Computed values

Al2Cu (P-3m1), in the NiAl2 lattice | LDA | DOS within ~0.2 eV of E_F: 0.226 states/eV per atom
Ta2CaSrO6 (Imm2) | GGA-PBEsol | DOS within ~0.2 eV of E_F: 0.272 states/eV per atom
CuPd3 (Cmmm), -1.6% isotropic strain within the (001) plane | GGA-PBE | DOS within ~0.2 eV of E_F: 1.129 states/eV per atom | mean magnitude of the group velocity on the Fermi surface: 3.189 10⁵ m/s | average in-plane stress (tensile positive): -4.071 GPa
FeGa2Se4 (P-42m) | GGA-PBEsol (remark: not the ground state) | DOS within ~0.2 eV of E_F: 0.316 states/eV per atom | spin polarisation in the vicinity of the Fermi level: -98.96 % | highest spin magnetic moment among all atomic sites: 3.072 Bohr magnetons
rutile-type RuO2, under an applied pressure of 9 GPa | LDA | DOS within ~0.2 eV of E_F: 0.521 states/eV per atom
B2 CuSc (Pm-3m) | rev-vdW-DF2 | DOS within ~0.2 eV of E_F: 0.681 states/eV per atom | mean magnitude of the group velocity on the Fermi surface: 4.887 10⁵ m/s | Hill-averaged shear modulus G_H: 41.58 GPa | Young's modulus (Voigt–Reuss–Hill average): 108.7 GPa | C11: 135.8 GPa | C12: 73.16 GPa
MnWB8 (P2/m), in the CrMnB8 lattice | WC | DOS within ~0.2 eV of E_F: 0.173 states/eV per atom | spin polarisation in the vicinity of the Fermi level: 19.33 % | highest spin magnetic moment among all atomic sites: 0.553 Bohr magnetons
L21 CrCo2Si | GGA-PBE | DOS within ~0.2 eV of E_F: 0.547 states/eV per atom | mean magnitude of the group velocity on the Fermi surface: 1.982 10⁵ m/s | spin polarisation in the vicinity of the Fermi level: 99.80 % | Hill-averaged shear modulus G_H: 95.93 GPa | Young's modulus (Voigt–Reuss–Hill average): 252.1 GPa | C11: 293.2 GPa
TiCo (P-6m2) | GGA-PBEsol | DOS within ~0.2 eV of E_F: 1.361 states/eV per atom | mean magnitude of the group velocity on the Fermi surface: 2.226 10⁵ m/s
WTaV2C4 (C2/m) | r²SCAN | DOS within ~0.2 eV of E_F: 0.417 states/eV per atom
Sn3ScSi4 (Pm-3m), -0.75% isotropic strain within the (001) plane | PW91 | DOS within ~0.2 eV of E_F: 0.607 states/eV per atom
Co2Sr2O5 (P4/mmm) | rVV10 | DOS within ~0.2 eV of E_F: 0.644 states/eV per atom | spin polarisation in the vicinity of the Fermi level: -86.66 % | highest spin magnetic moment among all atomic sites: 2.134 Bohr magnetons [experiment: SrCoO2.5 (Ima2): ordered moment 3.12 μB (for Co, give or take 0.13, the larger of two, on the octahedral site, at 10 K, by neutron diffraction, on a powder)]
rutile IrO2, -1% uniaxial deformation along [001] | LDA | DOS within ~0.2 eV of E_F: 0.447 states/eV per atom | total energy per atom referenced to zero strain: 1.688 meV per atom | axial stress under uniaxial loading (tensile positive): -5.277 GPa
Ni4GeSi3 (R3), -0.5% biaxial strain in the (0001) plane | GGA-PBE | DOS within ~0.2 eV of E_F: 0.338 states/eV per atom
PbGa3 (Pm-3m) | PW91 (remark: doubtful) | DOS within ~0.2 eV of E_F: 0.348 states/eV per atom | mean magnitude of the group velocity on the Fermi surface: 12.80 10⁵ m/s
NiPtSi (F-43m), +3% isotropic strain within the (110) plane | revPBE | DOS within ~0.2 eV of E_F: 0.452 states/eV per atom | mean magnitude of the group velocity on the Fermi surface: 6.153 10⁵ m/s
WZrN (Cm) | r²SCAN | DOS within ~0.2 eV of E_F: 0.320 states/eV per atom
Sn8AuPd (C222), (100) plane strained biaxially by +3%, remaining dimensions unchanged | r²SCAN (remark: doubtful) | DOS within ~0.2 eV of E_F: 0.404 states/eV per atom | total energy per atom referenced to zero strain: 16.78 meV per atom
TaVC2 (P-6m2) | GGA-PBEsol | DOS within ~0.2 eV of E_F: 0.569 states/eV per atom | mean magnitude of the group velocity on the Fermi surface: 4.474 10⁵ m/s
Zn2PbSSe2 (P-3m1) | GGA-PBEsol | DOS within ~0.2 eV of E_F: 0.074 states/eV per atom
AlGaNSb (Pmm2) | r²SCAN | DOS within ~0.2 eV of E_F: 0.278 states/eV per atom | mean magnitude of the group velocity on the Fermi surface: 8.126 10⁵ m/s
NiPd2RuGe2 (P-4m2), +1% isotropic strain within the (001) plane | GGA-PBE | DOS within ~0.2 eV of E_F: 0.760 states/eV per atom
A15 GaNb3 | r²SCAN+rVV10 | DOS within ~0.2 eV of E_F: 1.429 states/eV per atom
ReVS2Te2 (P-6m2) | PBE+D3(BJ) | DOS within ~0.2 eV of E_F: 0.543 states/eV per atom
Ag3Pt (Pm-3m) | r²SCAN | DOS within ~0.2 eV of E_F: 0.287 states/eV per atom | mean magnitude of the group velocity on the Fermi surface: 9.810 10⁵ m/s | Hill-averaged shear modulus G_H: 36.71 GPa | Young's modulus (Voigt–Reuss–Hill average): 101.1 GPa | C11: 163.5 GPa | C12: 123.0 GPa
In2Hf4CN (P-3m1) | GGA-PBEsol | DOS within ~0.2 eV of E_F: 0.349 states/eV per atom
TiWO4 (I-4m2), +1% isotropic strain within the (001) plane | GGA-PBE | DOS within ~0.2 eV of E_F: 0.374 states/eV per atom | total energy per atom referenced to zero strain: 4.436 meV per atom | average in-plane stress (tensile positive): 6.128 GPa
ordered RbBa1.5Sr1.5 (R3m), in the Cs2Ba3Sr3 lattice | GGA-PBE | DOS within ~0.2 eV of E_F: 1.438 states/eV per atom
CaBe2Ge2-type Pt2SrAs2 | SCAN | DOS within ~0.2 eV of E_F: 0.563 states/eV per atom
ordered Zr0.5Hf0.5Si (Pmmm) | LDA | DOS within ~0.2 eV of E_F: 0.425 states/eV per atom | mean magnitude of the group velocity on the Fermi surface: 4.425 10⁵ m/s
NiFe3B4 (Cm) | r²SCAN+rVV10 | DOS within ~0.2 eV of E_F: 0.511 states/eV per atom | spin polarisation in the vicinity of the Fermi level: -40.22 % | highest spin magnetic moment among all atomic sites: 1.741 Bohr magnetons
NbVN2 (P3m1), under an applied pressure of 3 GPa | WC | DOS within ~0.2 eV of E_F: 0.541 states/eV per atom | mean magnitude of the group velocity on the Fermi surface: 2.677 10⁵ m/s